| crystal | space group | case | method | remark | total magnetic moment per atom [Bohr magnetons per atom] | measured |
|---|---|---|---|---|---|---|
| triclinic C$_{14}$H$_{16}$Cu$_{2}$N$_{8}$S$_{4}$ | P-1 | under an applied pressure of 0.5 GPa | HSE06+D3(BJ) | - | 0.05 | - |
| quaternary Heusler MnRhCoSn | F-43m | - | TPSS | - | 1.26 | saturation moment per atom 1.208 μB (5 K, SQUID magnetometry) |
| tetragonal Rh$_{5}$Co | P4/mmm | - | rMS-RPBEl | - | 0.00 | - |
| cubic FeAg$_{3}$ | Pm-3m | - | LDA | not the ground state | 0.70 | - |
| trigonal VSn$_{2}$PtTe$_{8}$ | P-3m1 | - | TM | - | 0.13 | - |
| tetragonal FeCuAl | P4/nmm | +−+− spin arrangement | GGA-PBEsol | - | 0.00 | - |
| monoclinic MnNi$_{6}$ | C2/m | at the lattice parameters of MnFe$_{6}$ | GGA-PBEsol | - | 0.73 | - |
| tetragonal Gd$_{2}$Au$_{2}$In | P4/mbm | - | HSEsol | - | 3.00 | - |
| Mn2RuGaN | P4/mmm | - | HSE | - | 1.28 | - |
| triclinic CuS$_{2}$O$_{7}$ | P-1 | under an applied pressure of 9 GPa | B3PW91 | - | 0.10 | - |
| tetragonal Fe$_{2}$AuCo$_{2}$NiGa$_{2}$ | P-4m2 | - | GGA-PBEsol | - | 0.98 | - |
| monoclinic HfZrVS$_{6}$ | Cm | FM | HSE06+D3(BJ) | - | 0.11 | - |